Simulation summary

- Zn₃Ga₃Si₂TaO₁₄ (space group P321, #150): mTASK mean electron effective mass 0.37 electron masses
- Tl₃InP₂Bi₂ (space group C2, #5): MACE-MPA-0 (machine-learned potential) volume 33.7 Å³ per atom
- TbNaO₂ (space group I4₁/amd, #141), -0.5% equibiaxial strain in (001): PET-OMat-S (machine-learned potential) (remark: without LO-TO splitting) highest zone-center phonon frequency 404 cm⁻¹
- Al₄ScP₅ (space group I4̄, #82): GGA-PBEsol bulk modulus 81 GPa
- CoGe₂ (space group Fm3̄m, #225), lattice parameters set to CoSi₂ values: GGA-PBEsol net magnetic moment 0.00 μB per atom
- ordered Sc₂Hf₀.₅Ti₀.₅Ir₃ (space group C2/m, #12), -0.5% equibiaxial strain in (100): r2SCAN meta-GGA lattice constant a 8.851 Å, lattice constant b 6.779 Å, lattice constant c 6.904 Å, density 13.18 g/cm³, mean distance to the nearest neighbour 2.733 Å, shortest distance from Sc to its first shell of neighbours 2.760 Å
- Mg2Cd2HgTe5 (space group R3m), at 1.5 GPa: r2SCAN meta-GGA lowest optical phonon at the zone centre (negative if imaginary) 17.37 cm⁻¹
- Co2Si (space group Fm-3m), on the lattice of Ir2Si: DFT-LDA density of states within about 0.2 eV of the Fermi level 1.660 states/eV per atom, mean Fermi velocity 2.408 10⁵ m/s, spin polarisation near the Fermi level -61.35 %, largest spin moment on one atom 0.547 μB
- AlAs, -2% equibiaxial strain in (111): HSE06 hybrid DFT calculated smallest direct gap 3.003 eV [experiment: unstrained AlAs (F-43m): smallest direct gap 3.13 eV (Γ point)]
- Cu₃Cs₃As₂ (space group R3̄m, #166): GGA-PBEsol hole mass (harmonic mean over directions) 0.929 m_e, shear modulus (Hill average) 8.04 GPa, Young's modulus (Hill average) 21.58 GPa, elastic constant C11 34.78 GPa, elastic constant C12 12.07 GPa, elastic constant C13 17.50 GPa
- SnPb₂SSe₂ (space group Imm2, #44): SevenNet-l3i5 (machine-learned potential) (remark: without LO-TO splitting) highest zone-center phonon frequency 173 cm⁻¹
- PtMn₃As (space group P4̄m2, #115): r2SCAN meta-GGA volume 19.7 Å³ per atom
- Ni₂Mo (space group P6/mmm, #191): HSE06 hybrid DFT (remark: doubtful: it includes the strain energy of another functional's geometry) formation energy 0.12 eV per atom
- WC-type MoP: PET-OMAD-S (machine-learned potential) (remark: without LO-TO splitting) highest zone-center phonon frequency 401 cm⁻¹ [experiment: highest zone-centre phonon 409 cm⁻¹ (single crystal, Raman at room temperature)]
- Heusler AlCu₂Ti, -1% equibiaxial strain in (110): EAM (force field) (remark: without LO-TO splitting) highest zone-center phonon frequency 257 cm⁻¹
- Sn3S3Se2Te (space group P3m1): r²SCAN+D3(BJ) calculated band gap 0.00 eV